Computed values

Formula  Symmetry  Theory  Result  measured
CdAlBiTe  R3m  DFT-HSE06  maximum directional lattice thermal conductivity κ_lat at T = 300 K (BTE with HSE06 force constants) 7.65 W m⁻¹ K⁻¹  -
monoclinic MnFeB2  P21/m  DFT-r2SCAN  maximum magnetic moment on an individual atom 2.17 μB; magnetization 1.48 T; magnitude of the spin polarisation P at the Fermi energy 17 %; energy by which FM order is favored over the best competing order 59 meV per magnetic atom  MnFeB2 (alloy, Pnma): saturation moment per atom = 0.6816 μB (magnetometry)
zinc-blende CdTe  F-43m  AMSET without the carriers' screening of phonons (r2SCAN's bands fitted to HSE06's, with spin-orbit coupling)  AMSET thermopower at n = 10¹⁹ cm⁻³ and T = 900 K -168 uV/K; polar optical phonon scattering rate of electrons in the pure crystal at 900 K 89.5 per ps; polar optical phonon (POP) fraction of intrinsic electron scattering at 900 K 94 %  -
hexagonal CaMoN2  P63/mmc  DFT-r2SCAN  atomic volume 11.2 Å³ per atom  -